Calculated properties

CaVSnO₅ (space group C2/c) by DFT (r2SCAN) → largest spin moment on one atom 1.010 μB
Ba₂RuPbO₆ (space group P4/mmm) by DFT-PBEsol → largest spin moment on one atom 1.883 μB
CoCl2, sheet, +1% uniaxial strain along a shortest lattice vector by DFT (r2SCAN) → largest spin moment on one atom 2.633 μB
Na₂NiTiO₄ (space group P2/m) by hybrid DFT (HSE06) → largest spin moment on one atom 1.694 μB
La₃Cr₅SiO₁₄ (space group P3) by DFT (r2SCAN) → largest spin moment on one atom 2.890 μB
GeCr2SiTe6 (space group R3), +2.25% shear strain between [1-100] and [11-20] by rVV10 → largest spin moment on one atom 2.993 μB, energy relative to the unstrained cell 1.529 meV/atom, shear stress 0.759 GPa
kutnahorite (CaMnC₂O₆) by LDA+U → largest spin moment on one atom 4.556 μB
GeMnO₃ (space group R3̄), cell parameters taken from GeTiO₃ by DFT (LDA) → largest spin moment on one atom 2.869 μB [experiment: unstrained GeMnO3 (orthopyroxene (enstatite type), Pbca): ordered moment 4.04 μB (for Mn, 4.2 K, second Mn sublattice, neutron diffraction)]
NdOI (space group P4/nmm), at 2 GPa by DFT (r2SCAN) → largest spin moment on one atom 2.675 μB
GdZnGe (space group P63/mmc) by PBE+U → largest spin moment on one atom 6.930 μB
Mn2Zn2Ga2O7 (space group P63/mmc) by PBE+U → largest spin moment on one atom 4.570 μB
galaxite (MnAl₂O₄) by PBE+U → largest spin moment on one atom 4.570 μB [experiment: ordered moment 3.3 μB (spinel, for Mn, neutron diffraction)]
NbVSi4 (space group P2) by DFT-PBE → largest spin moment on one atom 0.000 μB
LiLa4CoO8 (space group Cmmm) by DFT (r2SCAN) → largest spin moment on one atom 1.760 μB
BaMnO₃ (space group P6₃mc), under biaxial strain of -0.75% in the (0001) plane by WC → largest spin moment on one atom 2.690 μB [experiment: unstrained BaMnO3 (P63/mmc): ordered moment 1.31 μB (for Mn, 1.7 K, neutron powder diffraction)]
spinel CdCr₂S₄, opposite spins on successive (001) layers by DFT-PBEsol → largest spin moment on one atom 2.563 μB [experiment: CdCr2S4 (normal cubic spinel, Fd-3m): ordered moment 3 μB (single crystal, for Cr, 2 K, SQUID magnetometry)]
CaNiV₂O₇ (space group Pmmn) by PBE+U → largest spin moment on one atom 1.800 μB
Mn₃Ni₄AgO₁₂ (space group R3̄) by DFT (r2SCAN) → largest spin moment on one atom 3.230 μB
Gd₂O₂Te (space group I4/mmm) by PBEsol+SOC → largest spin moment on one atom 6.841 μB
KV₄Ni₃O₁₂ (space group R3̄) by PBE+U → largest spin moment on one atom 1.770 μB
FeSbO4 (space group Cmmm) by LDA+U → largest spin moment on one atom 3.867 μB
Cu₂V₃NbO₈ (space group R3̄m) by PBE+U → largest spin moment on one atom 1.880 μB
HfZrNiSi4 (space group Cmcm) by DFT-PBE → largest spin moment on one atom 0.000 μB
Sr₄Ni₂O₇ (space group Cmce) by PBE+U → largest spin moment on one atom 1.310 μB